Q: What does HSE06 hybrid DFT give for Sr2Bi2O7 (Imma)?
A: The calculated band gap is 1.66 eV.

Task: estimate the DFT (PBEsol) result for K3InI4 (I4/mmm) (+3% uniaxial strain along [100], other dimensions held) (remark: without LO-TO splitting).
Answer: highest optical phonon frequency at Γ 112 cm⁻¹

Q: What does DFT-LDA give for 2H-WSe2 (+3.6% shear deformation between [11-20] and [0001])?
A: The E(ε) − E(0) is 1.631 meV atom⁻¹ and the tangential stress is 0.719 GPa.

Task: estimate the r2SCAN meta-GGA result for Cu2ZnSnSe3Te (Cm) (-1.2% isotropic strain within the (001) plane).
Answer: density of states within about 0.2 eV of the Fermi energy 0.037 states/eV per atom, E(ε) − E(0) 1.601 meV atom⁻¹ and average of the two in-plane principal stresses (tension taken as positive) -0.889 GPa

Task: estimate the HSE06 hybrid DFT result for ZnNiP (P4/nmm).
Answer: density of states within about 0.2 eV of the Fermi energy 0.282 states/eV per atom, arithmetic mean of the Voigt and Reuss shear moduli 61.64 GPa, aggregate Young's modulus Y (VRH) 161.0 GPa, second-order elastic constant C11 210.3 GPa, second-order elastic constant C12 80.60 GPa and second-order elastic constant C13 99.40 GPa

Q: What does PET-MAD-S 1.6 (machine-learned potential) give for Tl2CdZnF6 (P4/mmm) (at a pressure of 4 GPa)?
A: The V/N is 14.9 A^3/atom.

Q: What does M08-HX give for In3Al2AsSb4 (R3m) (at 1.5 GPa)?
A: The calculated minimum vertical band gap is 2.751 eV.

Task: estimate the SOGGA11 result for InAl2B2N5 (Imm2) (uniaxial strain ε = +3% along [001]).
Answer: E(ε) − E(0) 8.733 meV atom⁻¹ and uniaxial stress (tension positive) 10.60 GPa

Q: What does PET-OMat-S+D3(BJ) (machine-learned potential) give for Sr5Se4Te (Immm)?
A: The bulk modulus B is 41 GPa.

Q: What does HSE06 hybrid DFT give for ScAu4 (I4/m) (+0.8% uniaxial strain along [110])?
A: The density of states within about 0.2 eV of the Fermi energy is 0.231 states/eV per atom, the E(ε) − E(0) is 0.421 meV atom⁻¹ and the uniaxial stress (tension positive) is 0.940 GPa.

Task: estimate the OFR2 result for Ca2RhSi (Amm2).
Answer: density of states within about 0.2 eV of the Fermi energy 0.514 states/eV per atom and average electron speed at the Fermi level 3.990 10⁵ m/s

Task: estimate the r2SCAN meta-GGA result for K2CdSnS4 (I-42m).
Answer: V/N 25.7 A^3/atom

Q: What does r2SCAN meta-GGA give for CrB (Pnma)?
A: The calculated band gap is 0.00 eV.
Experimentally, CrB (orthorhombic, Bf type, Cmcm) has a band gap of 0 eV (metallic, no gap).

Task: estimate the HSE06 hybrid DFT result for Hg3ZnS3Se (P3m1).
Answer: calculated band gap 0.46 eV

Task: estimate the r²SCAN+rVV10 result for stannite Cu2CdGeSe4 (I-42m) (-3.6% biaxial strain in the (001) plane).
Answer: calculated band gap 0.18 eV
Measurements on unstrained Cu2CdGeSe4 (α, stannite type, I-42m) find a band gap of 1.2 eV.

Task: estimate the DFT (PBEsol) result for Bi2GeS (I-42d).
Answer: E_form 0.23 eV atom⁻¹

Q: What does HSE06 hybrid DFT give for AcZn2VN4 (I-42m) (uniaxial strain ε = -2% along [001])?
A: The calculated band gap is 2.41 eV.

Task: estimate the r²SCAN0 result for InGaN2 (R3m) (-1% biaxial strain in the (0001) plane).
Answer: calculated minimum vertical band gap 2.193 eV
In experiments on In0.5Ga0.5N (alloy, wurtzite, P63mc), the band gap is 1.75 eV (film, 295 K, optical absorption).

Q: What does DFT (PBEsol) give for Ti2N2O (I4/mmm) (remark: without LO-TO splitting)?
A: The highest optical phonon frequency at Γ is 769 cm⁻¹.

Task: estimate the vdW-DF-C09 result for CaCu4Tl (F-43m).
Answer: E_form -0.11 eV atom⁻¹

Q: What does r2SCAN meta-GGA give for NbNi3Si4 (R3)?
A: The ρ_calc is 6.284 g cm⁻³, the avg. NN distance rNN is 2.365 angstrom, the unit cell dimension a is 6.425 angstrom, the c is 8.456 angstrom and the mean distance between the nickel site and the 13 closest atoms is 2.653 angstrom.

Task: estimate the evGW@r²SCAN result for ordered Ga0.5Al0.5N (P2/m).
Answer: calculated band gap 3.55 eV

Task: estimate the DFT (PBEsol) result for Li3MoO3F3 (R3) (+1% biaxial strain in the (0001) plane).
Answer: V/N 10.4 A^3/atom

Task: estimate the rVV10 result for MgSnS2 (P63mc).
Answer: V/N 25.7 A^3/atom